First-principles data

Mg4IrCu3 [P4/mmm, #123]
functional: HSE06
ΔE_f: -0.19 eV atom⁻¹

Pd2Ga [C2/m, #12]
functional: HSE06
near-Fermi-level density of states (DOS, window half-width ≈ 0.2 eV): 0.235 states/eV per atom

Ge4Si7C [Pm, #6]
functional: PET-OMAD-S (machine-learned potential)
bulk modulus K: 90 GPa

WCo2Ni [P4/mmm]
functional: r2SCAN
average Fermi velocity: 2.479 10⁵ m/s

C2H6Cl5TaTe [Cmc2_1, #36], [010], [001] shear strain component = +5.4%
functional: r2SCAN+D3(BJ)
calculated E_g (direct): 2.057 eV

CaAlBr6 [Fm-3m, #225]
functional: MACE-MPA-0 (machine-learned potential)
ΔE_f: -1.28 eV atom⁻¹

AgCNTe [Pnnm, #58]
functional: MACE-MPA-0 (machine-learned potential)
mean atomic volume: 26.6 Å3/atom

Ge6Si5C3 [Cm, #8], at a pressure of 4 GPa
functional: r2SCAN
longest Si–X distance (X = first-shell neighbor): 2.325 Å
relative volume variation: -3.273 %

Y5Lu3Sb8 [R-3m, #166]
functional: MACE-MPA-0 (machine-learned potential)
bulk modulus K: 59 GPa

Pb2SnSTe2 [I4/mmm, #139]
functional: r2SCAN
calculated electronic band gap: 0.43 eV

Mg2Si [Fm-3m], +2.4% uniaxial strain along [111], other dimensions held
functional: r2SCAN
remark: without LO-TO splitting
maximum zone-center phonon frequency (no LO-TO splitting): 283 cm-1
measured: unstrained Mg2Si (Fm-3m): highest zone-centre phonon = 267 cm⁻¹ (at 300 K)

Cs3Ag3As2 [R-3m, #166]
functional: MACE-MPA-0 (machine-learned potential)
C44: 9.57 GPa
Poisson's ratio from the Hill-averaged bulk and shear moduli: 0.302
longitudinal sound velocity v_l (polycrystalline): 2.463 km s⁻¹
aggregate shear-wave velocity V_S: 1.312 km s⁻¹
Debye characteristic temperature from elastic data: 133.6 K

GeCl3F3Si [C2/m, #12], at a pressure of 4 GPa
functional: r2SCAN+rVV10+SOC
reciprocal of the direction-averaged inverse hole effective mass: 1.234 m_0

Nb3Au2 [I4/mmm, #139], [001] axis strained by +3%, remaining dimensions unchanged
functional: PBEsol
near-Fermi-level density of states (DOS, window half-width ≈ 0.2 eV): 0.708 states/eV per atom
strain energy E_s: 12.89 meV per atom
stress along the uniaxial loading direction (positive for tension): 7.649 GPa

Hf3RuCo2 [P-3m1, #164]
functional: PBEsol
magnetic moment per atom: 0.27 μB per atom

ZrVMo2N4 [P-1]
functional: PBEsol
remark: doubtful: the cells may differ in a second way, such as a distortion that only some of them made, so their differences needn't come from the stated change
near-Fermi-level density of states (DOS, window half-width ≈ 0.4 eV): 0.402 states/eV per atom
ΔE relative to the P2/m ordered structure (44% unlike pairs): -12.55 meV per atom

Sr2TaNO3 [Immm, #71], +1.5% (001) biaxial strain
functional: HSE06
cell length a: 4.064 Å
cell parameter along the b axis: 4.114 Å
lattice constant c: 12.54 Å
density: 6.627 g/cm³
average nearest-neighbour interatomic distance: 2.146 Å
shortest N–neighbor distance in the first coordination shell: 2.057 Å

Sc5InTe4 [I4/m, #87], at a pressure of 0.5 GPa
functional: SCAN
near-Fermi-level density of states (DOS, window half-width ≈ 0.2 eV): 0.483 states/eV per atom

NiVO4 [Imma, #74], +1.2% (001) biaxial strain
functional: PBEsol+DMFT
max. long-lived d moment (PM state): 0.924 Bohr magnetons
largest instantaneous d-shell magnetic moment: 1.424 Bohr magnetons
quasiparticle mass enhancement factor m*/m_b: 4.008

Rb3RhO4 [I4/mmm]
functional: HSE06
calculated electronic band gap: 1.05 eV

Co5Ge [P-3m1]
functional: PBEsol
magnetic moment per atom: 1.14 μB per atom

V8CrMo [C2/m, #12], lattice fixed to that of TaV8Mo
functional: PBEsol
near-Fermi-level density of states (DOS, window half-width ≈ 0.2 eV): 1.474 states/eV per atom

Y6NiGe2 [P-62m, #189], -2% (10-10) biaxial strain
functional: PET-OMAD-S (machine-learned potential)
mean atomic volume: 23.6 Å3/atom

Li5AgS4 [C2/m, #12]
functional: r2SCANh
strong-absorption onset (α = 10 μm⁻¹): 1.627 eV
589 nm reflectivity: 36.09 %
refractive index n (λ = 589 nm): 2.092
optical extinction coefficient at a wavelength of 589 nm: 1.880
refractive index n (λ = 193 nm): 2.044
optical extinction coefficient at a wavelength of 193 nm: 0.761

Rb2Na2Ag2SbP [Pm, #6]
functional: B1WC
strong-absorption onset (α = 10 μm⁻¹): 2.068 eV
589 nm reflectivity: 33.76 %
refractive index n (λ = 589 nm): 3.684
optical extinction coefficient at a wavelength of 589 nm: 0.556
refractive index n (λ = 193 nm): 0.898
optical extinction coefficient at a wavelength of 193 nm: 1.547

CaCdMg4Cu4 [P-1]
functional: r2SCAN
remark: doubtful: it includes the strain energy of another functional's geometry
ΔE_f: -0.03 eV atom⁻¹

YSc2Al2N5 [C2/m, #12], +1% (001) biaxial strain
functional: r2SCAN
cell length a: 5.477 Å
cell parameter along the b axis: 15.89 Å
lattice constant c: 5.399 Å
density: 4.537 g/cm³
average nearest-neighbour interatomic distance: 2.142 Å
shortest Sc–neighbor distance in the first coordination shell: 2.183 Å

KMgAsO4 [I-4, #82]
functional: PBEsol
calculated E_g (direct): 3.900 eV

MoAu4 [C2/m, #12], +2% biaxial strain parallel to (010), zero out-of-plane strain
functional: PBEsol
magnetic moment per atom: 0.00 μB per atom

Co4Ni5In [P4/mmm, #123]
functional: r2SCAN
remark: without LO-TO splitting
maximum zone-center phonon frequency (no LO-TO splitting): 260 cm-1

HfZr3N4 [C2/m, #12], uniaxial [100] strain of +1.5%
functional: r2SCAN
near-Fermi-level density of states (DOS, window half-width ≈ 0.2 eV): 0.307 states/eV per atom
strain energy E_s: 2.807 meV per atom
stress along the uniaxial loading direction (positive for tension): 5.106 GPa

Cu3Al [P6_3/mmc, #194], -1.5% (10-10) biaxial strain
functional: PBEsol
mean atomic volume: 11.8 Å3/atom